Computed values

| formula | space group | system | functional | work function [eV] | measured |
|---|---|---|---|---|---|
| CsCl-type GdZn | - | (211) slab | DFT-r2SCAN | 3.19 | - |
| TaFeSi | Pnma | (013) slab | DFT-r2SCAN | 4.47 | - |
| HfTaVN | P4/nmm | (110) slab | DFT-r2SCAN | 3.84 | - |
| TlSc4Se3 | R-3m | (01-15) surface | DFT-r2SCAN | 3.18 | - |
| Zr2Te3 | R-3 | (0001) slab | r²SCAN+rVV10 | 3.51 | - |
| In3Te2 | R-3m | (01-15) surface | r²SCAN+rVV10 | 4.31 | - |
| CaNi4B | P6/mmm | (11-20) slab, without spin polarization | DFT-r2SCAN | 3.87 | - |
| MnNi7 | Fm-3m | (110) surface | DFT-r2SCAN | 4.45 | - |
| Y12Ag5In | Immm | (101) surface | DFT-r2SCAN | 3.51 | - |
| WNi | P21/m | (11-1) slab, without spin polarization | DFT-r2SCAN | 4.78 | - |
| LaPd3Pt2 | Cmmm | (131) surface | DFT (LDA) | 4.80 | - |
| Th4As3S | P2/c | (10-1) slab | DFT-r2SCAN | 2.91 | - |
| half-Heusler MgNiBi | F-43m | (110) slab, without spin polarization | DFT-r2SCAN | 4.21 | - |
| BaAgBi | P63/mmc | (10-12) slab | DFT-r2SCAN | 3.37 | - |
| MgAuIn | F-43m | (210) slab | DFT-r2SCAN | 4.04 | - |
| CdI2-type IrTe2 | - | (0001) slab | rev-vdW-DF2 | 5.10 | IrTe2 (P-3m1): work function = 5.3 eV (single crystal, (001) face, 298 K, photoemission secondary-electron edge) |